the (110) orthorhombic Cs2Ga2Br3Cl3 surface (space group Fmm2) (11.3 Å slab) was studied in GGA-PBEsol, where its mean nearest-neighbour distance equals 2.642 Å, its film thickness t from the outermost nuclear positions equals 12.68 Å and its shortest nearest-neighbor distance equals 2.186 Å.
MoO3-II (space group P21/m) was studied in rev-vdW-DF2 (remark: doubtful), where its direction-averaged hole mass mh (harmonic mean) equals 1.727 m_e.
monoclinic VWSi4 (space group C2/m) was studied in SevenNet-l3i5 (machine-learned potential), where its minimum optical phonon frequency ω_min at the Γ point (imaginary modes negative) equals 164.6 1/cm.
A (10-10)-oriented slab of GaN (with a thickness of about 11 Å) was studied in HSE06@PBE, where its theoretical bandgap equals 2.63 eV.
Within GGA-PBEsol, fcc Ir (space group Fm-3m) is found to have a mean density of states in a window of roughly ±0.4 eV centred on EF of 0.854 states/eV per atom.
the (10-10) hexagonal MoC surface (space group P6_3/mmc) (12.6 Å slab) was studied in rVV10 (remark: doubtful: it includes the strain energy of another functional's geometry), where its surface energy equals 2.44 J m⁻².
A manganese substitutional on nickel (site 4 of 4) in monoclinic RuNiSi (space group Pm) (1-in-8 replacement) was studied in GGA-PBEsol, where its unit-cell edge length a equals 5.011 Å, its b equals 3.858 Å, its cell parameter along the c axis equals 7.384 Å, its mean dopant-site bond length (CN = 13) equals 2.612 Å and its change in average atomic volume equals 0.645 %.
tetragonal rutile VO2 was studied in GGA-PBEsol, where its mean atomic volume equals 9.6 Å^3/atom. Experimentally, VO2 (P42/mnm) has a volume of 9.77 Å³/atom (diffraction).
Within GGA-PBE, a (0001) film of MgAl2 (about 7 Å thick ({111} on the underlying cubic axes)) is found to have a vacuum work function of 4.06 eV.
Within r2SCAN+rVV10, the (0001) hexagonal close-packed Ru surface (17.2 Å slab) is found to have a vacuum work function of 5.09 eV. When the (0001) surface of Ru (P63/mmc) is measured, the work function is 5.4 eV ((0001) face).
the (001) monoclinic Al4GeO8 surface (space group C2/m) (15.2 Å slab) was studied in GGA-PBE, where its mean nearest-neighbour distance equals 1.801 Å, its film thickness t from the outermost nuclear positions equals 14.44 Å and its shortest nearest-neighbor distance equals 1.726 Å.
Within revPBE, Mg substituting for Al in zinc-blende AlAs (space group F-43m) (1 in 16) (remark: doubtful: it includes the strain energy of another functional's geometry) is found to have a ΔE_sub of 0.78 eV.
the (001) face-centered cubic Au surface (10.2 Å slab) was studied in GGA-PBEsol, where its vacuum work function equals 5.17 eV. Measurements on it find a work function of 5.47 eV (fcc, single crystal, (001) face).
Within GGA-PBEsol, the (10-10) hexagonal WN surface (space group P6_3mc) (10.0 Å slab) is found to have a mean density of states in a window of roughly ±0.4 eV centred on EF of 0.605 states/eV per atom.
Within GGA-PBEsol, the neutral vacancy in hcp Zr (simulation box of 36 atoms) is found to have an average outward relaxation of the first-neighbor shell around the defect of -0.024 Å and a maximum change in position of a host atom of 0.042 Å.
the (110) tetragonal ScAg2 surface (space group I4/mmm) (7.6 Å slab) was studied in GGA-PBE, where its mean density of states in a window of roughly ±0.2 eV centred on EF equals 0.821 states/eV per atom.
Within DFT-LDA, osbornite (TiN) is found to have a mean density of states in a window of roughly ±0.2 eV centred on EF of 0.418 states/eV per atom and an average electron speed at the Fermi level of 7.131 10⁵ m/s.
hexagonal HfNbN2 (space group P-6m2) was studied in GGA-PBE, where its mean density of states in a window of roughly ±0.4 eV centred on EF equals 0.353 states/eV per atom.
Within PW91, the (10-10) B4 ZnO surface (8.4 Å slab) is found to have an E_vac − E_CBM of 4.86 eV. In the lab, the (10-10) surface of ZnO (P63mc) shows an electron affinity of 4.6 eV (single crystal, (10-10) face, sputtered and annealed, extrapolated to time zero after annealing, ARUPS).
hexagonal BaFe2Al9 (space group P6/mmm) was studied in r²SCAN (remark: doubtful), where its mean density of states in a window of roughly ±0.4 eV centred on EF equals 0.498 states/eV per atom.
Within GGA-PBEsol, monoclinic Ti3Cr2N5 (space group C2/m) is found to have a mean density of states in a window of roughly ±0.4 eV centred on EF of 0.397 states/eV per atom, a near-EF spin polarization of -15.25 % and a largest atomic spin magnetic moment of 1.780 μ_B.
Within SevenNet-0+D3(BJ) (machine-learned potential), a neutral tungsten monovacancy (next to 3 S and 3 Se) in trigonal W2SSe3 (space group P3m1) (24-atom supercell, elemental reference states) is found to have a ΔEf of 3.35 eV.
Within GGA-PBE, monoclinic Ga5Al2PAs6 (space group Cm) is found to have a unit-cell edge length a of 6.988 Å, a b of 4.035 Å and a cell parameter along the c axis of 23.18 Å.
Within GGA-PBEsol, a neutral Ru-on-Cu antisite in BaCuRuAs2 (space group I-4m2) (25-atom cell, from the pure elements) (remark: doubtful: it includes the strain energy of another functional's geometry) is found to have a ΔEf of -0.86 eV.
monoclinic Cd3Ga2GeO8 (space group Cm) was studied in SevenNet-0 (machine-learned potential), where its heat of formation equals -1.42 eV atom⁻¹.
P substituting for O (next to 1 Ti and 2 Zr) in ZrTiO4 (space group Pmc21) (1 in 16) was studied in GGA-PBEsol, where its total spin magnetic moment of the cell equals 1 μ_B and its largest atomic spin magnetic moment equals 0.415 μ_B.
Within optB88-vdW, the (11-20) surface of ZrWC2 (space group P-6m2) (9.1 Å film) is found to have a mean density of states in a window of roughly ±0.2 eV centred on EF of 0.619 states/eV per atom.
The neutral vacancy in cubic Rh (space group Fm-3m) (27-atom supercell, elemental reference states) was studied in SevenNet-l3i5 (machine-learned potential), where its ΔEf equals 1.16 eV. When Rh (Fm-3m) is measured, the vacancy formation energy is 1.71 eV.
rock-salt ZrN (space group Fm-3m) was studied in MACE-MPA-0 (machine-learned potential), where its heat of formation equals -1.74 eV atom⁻¹. In the lab, it shows a formation enthalpy of -355.6 kJ/mol.
Within rev-vdW-DF2, a neutral S-on-Pd antisite in orthorhombic PdS2 (space group Pbca) (24-atom cell) is found to have an average outward relaxation of the first-neighbor shell around the defect of 0.095 Å and a maximum change in position of a host atom of 0.134 Å.
The (001) surface of LiCoAs (space group P4/nmm) (6.1 Å film) was studied in DFT-LDA (remark: doubtful: it includes the strain energy of another functional's geometry), where its surface energy equals 0.48 J m⁻².
A neutral native oxygen interstitial in m-ZrO2 (zirconium-rich, 24 atoms/cell) was studied in DFT-LDA (remark: doubtful: it includes the strain energy of another functional's geometry), where its ΔEf equals 6.62 eV.